{"compound": "Bi4GeTe7", "space_group": "P-3m1", "method": "HSE06 hybrid DFT", "calculated least direct gap [eV]": 0.79, "measured": "band gap 0.21 eV (powder, temperature dependence of resistivity in the intrinsic region)"}
{"compound": "Sc₅AsS₄(105) slab", "space_group": "Immm, no. 71", "method": "r2SCAN meta-GGA", "work function [eV]": 2.90}
{"compound": "intermetallic La₆FeTl₂", "space_group": "C2/m, no. 12", "method": "Meep, on r2SCAN+rVV10", "contrast of the mask's dense lines [%]": 93.1, "mask's difference in best focus between two pitches [nm]": 17.0}
{"compound": "Sr3Al2O6", "space_group": "I4/mmm", "method": "HSE06 hybrid DFT", "energy of formation [eV per atom]": -2.98, "measured": "Sr3Al2O6 (Pa-3): formation enthalpy -3544.7 kJ/mol (298 K)"}